AlB₂GaP₄ (Pm, #6), ε_biax = -2.4% in the (100) plane
functional: DFT (LDA)
average volume per atom: 15 A^3/atom

MgSbO2F (P21/m), -1% uniaxial strain along [001]
functional: r2SCAN+rVV10
average volume per atom: 13 A^3/atom

Cr₅Re (P2/m, #10)
functional: DFT (PBEsol)
remark: doubtful: it relaxed to a cell whose proportions differ from the given one's by over 8%
average volume per atom: 12 A^3/atom

CuGaPt₂ (P4/mmm, #123)
functional: OFR2
average volume per atom: 14 A^3/atom

Cu₃Hg₂Zn (P3̄m1, #164)
functional: hybrid DFT (HSE06)
average volume per atom: 15 A^3/atom

IrSnTe (P2₁/c, #14)
functional: DFT (PBEsol)
average volume per atom: 22 A^3/atom

Ba4As9P3 (P1)
functional: DFT (r2SCAN)
average volume per atom: 28 A^3/atom

RhSn (P6₃/mmc, #194)
functional: DFT (PBEsol)
average volume per atom: 19 A^3/atom
measured: RhSn (P213): volume = 16.90 Å³/atom (diffraction)

FrBiBr6 (R-3), +2.25% biaxial strain in the (11-20) plane
functional: r2SCAN+rVV10
average volume per atom: 36 A^3/atom

velikite (Cu₂HgS₄Sn), ε_biax = -0.75% in the (001) plane
functional: DFT (PBEsol)
average volume per atom: 21 A^3/atom

MgLaPt2Zn2 (P-3m1)
functional: hybrid DFT (HSE06)
average volume per atom: 19 A^3/atom

Cs₂SSb₂SeTe₂ (P1, #1)
functional: r2SCAN+SOC
average volume per atom: 43 A^3/atom

SrYAl4 (F-43m), +0.5% biaxial strain in the (110) plane
functional: OFR2
average volume per atom: 21 A^3/atom

Au₂GaInLa₂Zn₄ (C222, #21)
functional: DFT (PBEsol)
average volume per atom: 20 A^3/atom

AlLaLi₂O₄ (I4̄2m, #121), ε_biax = +1.6% in the (110) plane
functional: r2SCAN+D3(BJ)
average volume per atom: 11 A^3/atom

Hg₄SSe₃ (Amm2, #38), -3% [010] uniaxial strain
functional: Stillinger-Weber (force field)
average volume per atom: 29 A^3/atom

CSi₅ (P3m1, #156)
functional: DFT (PBEsol)
average volume per atom: 17 A^3/atom

Ga3Al3P4As2 (Pmm2)
functional: PET-MAD-S 1.6 (machine-learned potential)
average volume per atom: 21 A^3/atom

half-Heusler PtSnTi (F4̄3m, #216)
functional: DFT (r2SCAN)
average volume per atom: 20 A^3/atom
measured: volume = 19.48 Å³/atom (diffraction)

V2GeSn (Pmm2)
functional: hybrid DFT (HSE06)
average volume per atom: 19 A^3/atom

AlAsO₄ (I4̄, #82), ε_biax = +2% in the (001) plane
functional: hybrid DFT (HSE06)
average volume per atom: 17 A^3/atom
measured: unstrained AlAsO4 (P3121): volume = 13.61 Å³/atom (173 K, diffraction)

NiPt₅Rh₂ (I4/mmm, #139)
functional: MACE-MPA-0 (machine-learned potential)
average volume per atom: 15 A^3/atom

MgBeZn2O4 (I-42m)
functional: vdW-DF3-opt2
average volume per atom: 10 A^3/atom

MgScZr2 (Pmm2)
functional: OFR2
average volume per atom: 23 A^3/atom

AsSiTe₂Zr₂ (P4̄m2, #115)
functional: DFT (LDA)
average volume per atom: 22 A^3/atom

AlSiTi₆ (P6̄m2, #187)
functional: PET-OMat-S (machine-learned potential)
average volume per atom: 16 A^3/atom

LuN₂V (P6₃/mmc, #194)
functional: DFT (PBEsol)
average volume per atom: 10 A^3/atom

SeTe₂Zn₃ (P4̄m2, #115)
functional: DFT (PBEsol)
average volume per atom: 26 A^3/atom

Hg₂SeTe₂Zn (Imm2, #44), under 3 GPa
functional: DFT (PBEsol)
average volume per atom: 29 A^3/atom

Cs6Au2I3Br (C2)
functional: hybrid DFT (HSE06)
average volume per atom: 56 A^3/atom

Cu₄MnSe₄ (I4̄2m, #121), under 16 GPa
functional: N12
average volume per atom: 16 A^3/atom

NbCo5 (Cmmm)
functional: DFT (PBEsol)
average volume per atom: 11 A^3/atom